Computed values

## Li$_{2}$NiV$_{3}$O$_{10}$ (Pm)
PBE+U results
formation energy: -2.1 eV/atom

## ordered GaSe$_{0.5}$S$_{0.5}$, 2D form, in-plane ε$_{xx}$ = ε$_{yy}$ = +1.5%
PBE+D3(BJ) results
remark: doubtful
electron affinity: 3.9 eV

## ordered Sc$_{0.75}$Ga$_{0.25}$N (R-3m), (0001) in-plane biaxial strain of -1.2%
DFT (PBEsol) results
energy relative to the unstrained cell: 5.171 meV/atom
mean in-plane stress, positive in tension: -6.303 GPa

## B2 CsCl
HSE06@PBE results
computed band gap: 6.3 eV
lab value: band gap = 8.2 eV

## BeZn$_{2}$ (Amm2), (100) in-plane biaxial strain of +1%
DFT (PBEsol) results
density of states within about 0.2 eV of the Fermi level: 0.207 states/eV per atom

## antifluorite Li$_{2}$Se (Fm-3m)
PBE+D2 results
volume: 18 Å³/atom
lab value: volume = 18.05 Å³/atom (diffraction)

## SrAl$_{2}$Se$_{4}$ (Cccm), at the lattice parameters of SrGa$_{2}$Se$_{4}$
PBEsol+D3(BJ) results
computed smallest direct gap: 2.893 eV

## ordered Si$_{0.5}$Sn$_{0.5}$ (P3m1)
DFT (PBEsol) results
volume: 27 Å³/atom

## MgZn2O3 (Imm2)
DFT (PBE) results
energy relative to the Cm order with 39% unlike pairs: -3.016 meV/atom

## Si$_{4}$C$_{3}$Ge (Amm2), uniaxial [010] strain of +0.8%
DFT (PBEsol) results
computed band gap: 0.0 eV

## BiIn3O6 (R3)
MACE-MPA-0 (machine-learned potential) results
remark: without LO-TO splitting
highest zone-center phonon frequency: 543 cm-1

## Ag3CuIn8 (C222), -2.4% uniaxial strain along [100], other dimensions held
r2SCAN meta-GGA results
mean distance to the nearest neighbour: 2.831 Å
shortest distance from Cu to its first shell of neighbours: 2.725 Å
longest distance from Cu to its first shell of neighbours: 2.885 Å